DFT results

Within r2SCAN meta-GGA, Ca2MgS3 (P-3m1) is found to have a Fröhlich coupling constant α for electrons of 1.59, an electron polaron stabilization energy of 73 meV, an electron polaron mass of 0.63 m_0, a hole Fröhlich parameter αh of 1.91, a hole polaron binding energy of 88 meV and a polaron mass for holes of 1.0 m_0. Within r²SCAN+rVV10, chalcopyrite Ga2SbAs (600 K) is found to have a heat-carrier mean free path (median) of 84 nm, a median group velocity vg of the heat carriers of 2.4 km s⁻¹ and a median relaxation time of heat-carrying phonons of 33 ps. Cs3Sr2PaS6 (C2/m) was studied in r²SCAN+rVV10, where its volume per atom equals 31.4 Å^3/atom. Within r2SCAN meta-GGA, Na2ZnSiO4 (Pna21) is found to have a refractive index for light polarized along the a axis of 1.629, a refractive index nb (E ∥ b) of 1.622 and an index of refraction for c-polarized light of 1.612. Ti2ZnC (P63/mmc) was studied in r2SCAN meta-GGA, where its superconducting gap parameter Δ equals 0.065 meV, its relative width of the superconducting gap distribution equals 180 %, its London penetration length equals 56 nm, its coherence length equals 990 nm, its electronic heat capacity coefficient renormalised by electron-phonon coupling equals 6.7 mJ/(K² mol of formula units) and its N(EF) for both spins equals 0.49 per eV per atom. Electrons in TlClO4 (Pnma) was studied in HSE06 + SOC, where its thermoelectric power at 600 K and a carrier density of 1e+18 cm⁻³ equals -657 μV/K, its thermoelectric power at 600 K and a carrier density of 1e+19 cm⁻³ equals -459 μV/K, its thermoelectric power at 600 K and a carrier density of 1e+20 cm⁻³ equals -268 μV/K and its thermoelectric power at 600 K and a carrier density of 1e+21 cm⁻³ equals -106 μV/K. Within r2SCAN meta-GGA, Ba4Lu6O13 (Iba2) is found to have an elastic tensor component C44 of 50.6 GPa, an elastic tensor component C55 of 54.8 GPa and an elastic tensor component C66 of 56.4 GPa. BaTeS3 (Pnma) was studied in r²SCAN+rVV10, where its average linear thermal expansivity at room temperature equals 20.0 ppm/°C, its mean linear CTE at room temperature (full QHA) equals 23.0 ppm/°C, its mean Gruneisen coefficient γ(300 K) equals 1.34, its thermal pressure coefficient at room temperature equals 1.8 MPa/K, its ΔVZP/V_static equals 0.44 % of volume and its mean atomic volume Vat (T = 300 K) equals 28.76 Å^3/atom. The Bi 4f core level of pyrochlore Bi2Ru2O7 (reference: bismuth, in space group 166) was studied in r2SCAN meta-GGA, where its Fermi-level-referenced binding energy (BE) equals 158.07 eV, its XPS chemical shift equals 1.07 eV, its initial-state core-level shift equals 0.60 eV and its core-hole screening contribution to the binding energy shift equals 0.47 eV. Ba2PrRuO6 (C2/m) was studied in r2SCAN meta-GGA, where its u_rms(Ru) along a at 298 K equals 0.058 angstrom, its r.m.s. amplitude of vibration of ruthenium parallel to the b axis at 298 K equals 0.056 angstrom, its rms thermal displacement of Ru atoms parallel to c at 298 K equals 0.056 angstrom, its u_rms(O) along a at 298 K equals 0.109 angstrom, its r.m.s. amplitude of vibration of oxygen parallel to the b axis at 298 K equals 0.115 angstrom and its rms thermal displacement of O atoms parallel to c at 298 K equals 0.107 angstrom. Electrons in Na3Sn2ClF6 (R-3c) was studied in r²SCAN + SOC, where its thermoelectric power at 900 K and a carrier density of 1e+18 cm⁻³ equals -701 μV/K, its thermoelectric power at 900 K and a carrier density of 1e+19 cm⁻³ equals -503 μV/K, its thermoelectric power at 900 K and a carrier density of 1e+20 cm⁻³ equals -306 μV/K and its thermoelectric power at 900 K and a carrier density of 1e+21 cm⁻³ equals -121 μV/K. Electrons in MgAl2Se4 (I-4) was studied in r²SCAN + SOC, where its thermoelectric power at 600 K and a carrier density of 1e+18 cm⁻³ equals -532 μV/K, its thermoelectric power at 600 K and a carrier density of 1e+19 cm⁻³ equals -338 μV/K, its thermoelectric power at 600 K and a carrier density of 1e+20 cm⁻³ equals -173 μV/K and its thermoelectric power at 600 K and a carrier density of 1e+21 cm⁻³ equals -63 μV/K. Y2Ni2In (Cmmm) was studied in r2SCAN meta-GGA (remark: without LO-TO splitting), where its highest Γ-point phonon frequency equals 217 cm⁻¹. CuGaI4 (I-4) (300 K) was studied in r²SCAN+rVV10, where its phonon thermal conductivity (κph) equals 0.83 W/m·K, its lattice thermal conductivity κl in the absence of isotopic disorder equals 0.83 W/m·K, its lattice thermal conductivity at a grain size of 100 nm equals 0.69 W/m·K, its lattice heat diffusivity equals 0.73 mm²/s, its constant-volume heat capacity equals 1.14 MJ/(m³ K) and its specific-heat-weighted anharmonic phonon linewidth in percent of frequency equals 3.4. Within r²SCAN+rVV10, TiAt2 (P-3m1) (300 K) is found to have a heat-carrier mean free path (median) of 24 nm, a median group velocity vg of the heat carriers of 1.1 km s⁻¹ and a median relaxation time of heat-carrying phonons of 18 ps. Electrons in cubic antiperovskite K3AuO was studied in HSE06 + SOC, where its maximum power factor divided by relaxation time at room temperature equals 9.0 ×10¹⁰ W/(m K² s), its maximum power factor divided by relaxation time at 600 K equals 25 ×10¹⁰ W/(m K² s) and its maximum power factor divided by relaxation time at 900 K equals 45 ×10¹⁰ W/(m K² s). Within r2SCAN meta-GGA, Na2Sb4O7 (C2/c) is found to have a u_rms(O) along a at 298 K of 0.143 angstrom, a r.m.s. amplitude of vibration of oxygen parallel to the b axis at 298 K of 0.126 angstrom and an rms thermal displacement of O atoms parallel to c at 298 K of 0.126 angstrom. CaAlSiH (P3m1) (300 K) was studied in r2SCAN meta-GGA, where its κL along a in a single 100 nm grain equals 7.3 W/m·K, its intragranular κ_lat along the b axis (grain size 100 nm) equals 7.3 W/m·K and its intragrain lattice thermal conductivity along c for a grain size of 100 nm equals 5.0 W/m·K. Ni2GaSeS2 (P1) was studied in r2SCAN meta-GGA, where its mean on-site interatomic force constant (IFC) for Ni equals 115 N/m, its mean on-site interatomic force constant (IFC) for Ga equals 159 N/m, its mean on-site interatomic force constant (IFC) for Se equals 150 N/m and its mean on-site interatomic force constant (IFC) for S equals 169 N/m. Within r2SCAN meta-GGA, V2H (I41/amd) is found to have a ħω_p of 5.2 eV, a root-mean-square Fermi velocity of 0.37 ×10⁶ m/s, an ω_log of 23 meV, a ħω̄_2 of 31 meV, an electron-phonon coupling constant λ times mean square phonon energy of 660 meV² and a phonon energy at which the cumulative electron-phonon coupling λ(ω) reaches half its total of 26 meV. Within r²SCAN + SOC, electrons in GeSi7O16 (P3121) is found to have a thermoelectric power at room temperature and a carrier density of 1e+18 cm⁻³ of -417 μV/K, a thermoelectric power at room temperature and a carrier density of 1e+19 cm⁻³ of -224 μV/K and a thermoelectric power at room temperature and a carrier density of 1e+20 cm⁻³ of -75 μV/K. HgZnTe2 (Pmn21) was studied in r²SCAN+rVV10 and r²SCAN (remark: signs depend on the cell's orientation), where its piezoelectric constant e15 equals -0.02 C m⁻², its piezoelectric constant e24 equals 0.09 C m⁻², its piezoelectric constant e31 equals -0.08 C m⁻², its piezoelectric constant e32 equals 0.02 C m⁻² and its piezoelectric constant e33 equals 0.05 C m⁻². AgGaGeO4 (I-4) (300 K) was studied in r2SCAN meta-GGA, where its κL along a in a single 100 nm grain equals 2.0 W/m·K, its intragranular κ_lat along the b axis (grain size 100 nm) equals 2.0 W/m·K and its intragrain lattice thermal conductivity along c for a grain size of 100 nm equals 1.5 W/m·K. Within r²SCAN+rVV10, S (P3221) (remark: without LO-TO splitting) is found to have a highest Γ-point phonon frequency of 505 cm⁻¹. In experiments on S (Fddd), the highest zone-centre phonon is 476.8 cm⁻¹ (vibrational spectroscopy below 20 K). Within r²SCAN+rVV10, P2TeO7 (P-1) (at 600 K) is found to have a phonon frequency below which 50% of the heat is carried of 61 cm⁻¹ and a phonon frequency below which 90% of the heat is carried of 480 cm⁻¹. Within HSE06 + SOC, holes in Sr2P2S6 (P21/c) is found to have a maximum power factor divided by relaxation time at room temperature of 12 ×10¹⁰ W/(m K² s), a maximum power factor divided by relaxation time at 600 K of 18 ×10¹⁰ W/(m K² s) and a maximum power factor divided by relaxation time at 900 K of 20 ×10¹⁰ W/(m K² s). Within r²SCAN + SOC, HgSnS (P21/m) (remark: The undoped crystal's own electrons and holes change the coefficient by 10 μV/K or more up to 10²⁰ per cm³ at 300 K, up to 10²⁰ at 600 K and up to 10²⁰ at 900 K, and the second set's often at heavier doping and lower temperature too. Those values hang on the overlap, and on giving electrons and holes the same relaxation time. r2SCAN can close a real gap. HSE06 gives these bands no gap) is found to have a ratio of electrical conductivity to relaxation time at room temperature without doping of 14 ×10¹⁸ per Ω m s, a ratio of electrical conductivity to relaxation time at 600 K without doping of 19 ×10¹⁸ per Ω m s and a ratio of electrical conductivity to relaxation time at 900 K without doping of 26 ×10¹⁸ per Ω m s. Within HSE06 + SOC, holes in CsCa(N3)3·H2O (P-1) (remark: The holes are so heavy that they may hop rather than move in bands, which the calculation assumes) is found to have a thermoelectric power at room temperature and a carrier density of 1e+18 cm⁻³ of 701 μV/K, a thermoelectric power at room temperature and a carrier density of 1e+19 cm⁻³ of 503 μV/K, a thermoelectric power at room temperature and a carrier density of 1e+20 cm⁻³ of 305 μV/K and a thermoelectric power at room temperature and a carrier density of 1e+21 cm⁻³ of 112 μV/K. Ba3Y(BO3)3 (R-3) was studied in r2SCAN meta-GGA, where its formation energy from the elements equals -3.16 eV atom⁻¹. cubic diamond (C) was studied in r2SCAN meta-GGA, where its dE_g/dT due to thermal expansion at room temperature equals -0.01 meV/K, its lattice expansion contribution to the zero-point renormalization of the band gap equals -30 meV and its thermal expansion contribution to the band gap renormalization at room temperature (including zero-point expansion) equals -31 meV. Within r²SCAN + SOC, holes in YCuS2 (Pnma) is found to have a thermoelectric power at 900 K and a carrier density of 1e+18 cm⁻³ of 761 μV/K, a thermoelectric power at 900 K and a carrier density of 1e+19 cm⁻³ of 563 μV/K, a thermoelectric power at 900 K and a carrier density of 1e+20 cm⁻³ of 367 μV/K and a thermoelectric power at 900 K and a carrier density of 1e+21 cm⁻³ of 185 μV/K. BaAg2As2 (I4/mmm) was studied in r2SCAN meta-GGA, where its volume per atom equals 23.6 Å^3/atom. Experimentally, BaAg2As2 (I4/mmm) has a volume of 23.02 Å³/atom (295 K, diffraction).